Q: What does r²SCAN give for the (111) surface of ZrNi4Ge2 in P42/mnm (no spin)?
A: The surface energy is 2.00 J/m².

Q: What does HSE give for monoclinic Li₂Pb₂S₃ in #12?
A: The computed band gap is 1.29 eV.

Q: What does r²SCAN+U+rVV10 give for rhombohedral ZrGeO₃ in #148?
A: The net moment is 0.00 μB per atom.

Q: What does HSE give for tetragonal Ba₂YTaO₆?
A: The computed least direct gap is 5.08 eV and the computed band gap with spin-orbit coupling is 5.02 eV.
Measurements on Ba2YTaO6 (Fm-3m) find a band gap of 4.6 eV (powder, diffuse reflectance).